Simulation summary

Crystal & Symmetry & observed & Theory & Remark & Volume [Å^3/atom] \\
\hline
IrFe$_{2}$ & C2/m & - & SevenNet-0 (machine-learned potential) & doubtful: it relaxed to a cell whose proportions differ from the given one's by over 8% & 11.8 \\
Heusler SnPd$_{2}$Hf & Fm-3m & - & PBEsol & - & 17.3 \\
Sc3GaAl2P6 & C222 & - & PBEsol & - & 19.7 \\
Ru$_{5}$Cr & P1 & - & SOGGA & - & 12.9 \\
VTaSi & P4/nmm & - & PET-OMat-S (machine-learned potential) & - & 14.7 \\
Ca6Sn2O & P-3m1 & - & PBEsol & - & 25.6 \\
chalcopyrite CuAlSe2 & I-42d & volume = 21.54 Å³/atom (diffraction) & CAM-B3LYP & - & 22.2 \\
WSeO6 & P312 & - & r²SCAN & - & 10.2 \\
L12 Rh$_{3}$Nb & - & volume = 14.43 Å³/atom (diffraction) & r²SCAN & - & 14.5 \\
RhBa$_{4}$P & P-1 & - & PET-OMat-S (machine-learned potential) & - & 49.3 \\
Al$_{8}$Cu$_{4}$RhCo$_{3}$ & Imm2 & - & PBEsol & - & 12.4 \\
Sn$_{2}$Sc$_{2}$Mg & P4/mbm & - & r²SCAN & - & 23.3 \\
rhodium(III) sulfide (Rh$_{2}$S$_{3}$) & Pbcn & volume = 15.54 Å³/atom (diffraction) & MACE-MPA-0 (machine-learned potential) & - & 16.3 \\
Ga$_{4}$Al$_{4}$Ti$_{4}$Cd$_{3}$Li & Fmm2 & - & PBEsol & - & 16.1 \\
magnesium sulfide (MgS) & I-43m & MgS (Fm-3m): volume = 17.61 Å³/atom (diffraction) & PBEsol & - & 28.4 \\
Li$_{4}$Ge$_{2}$S$_{3}$O$_{3}$ & P1 & - & r²SCAN & - & 14.5 \\
Cd2HgS2Te & Imm2 & - & r²SCAN & - & 28.5 \\
RhNi4Cu4 & I4/mmm & - & PET-OMat-S (machine-learned potential) & - & 11.6 \\
L21 GaCu$_{2}$Sc & - & volume = 14.59 Å³/atom (diffraction) & r²SCAN & - & 14.4 \\
MoHfSi & Pnma & - & r²SCAN & - & 16.5 \\
SnGa$_{3}$Mg$_{4}$Sr$_{4}$ & Pm & - & PBEsol & - & 27.1 \\
Al$_{5}$Ni$_{2}$Ti & I4/mmm & - & HSE12s & - & 13.6 \\
MoTi$_{2}$N$_{3}$ & P4/mmm & - & MACE-MPA-0 (machine-learned potential) & - & 11.8 \\
ordered Mg$_{0.875}$Zn$_{0.125}$Se$_{0.125}$Te$_{0.875}$ & Pmm2 & - & r²SCAN+D3(BJ)-ATM & - & 31.7 \\